## Ta3W in Fm-3m, on the lattice of V3W
rSCAN results
theoretical band gap: 0.00 eV

## zinc monoselenide in R3m, in the ZnS lattice
DFT (PBEsol) results
remark: without LO-TO splitting
top optical phonon: 291 cm⁻¹
measured: unstrained ZnSe (zincblende, F-43m): highest zone-centre phonon 207 cm⁻¹ (Raman scattering)

## SrInGe in C2/m
DFT (r2SCAN) results
volume: 27.2 Å³ per atom

## yttrium titanium nitride (YTiN) in P4/nmm
DFT (r2SCAN) results
energy of formation: -1.28 eV per atom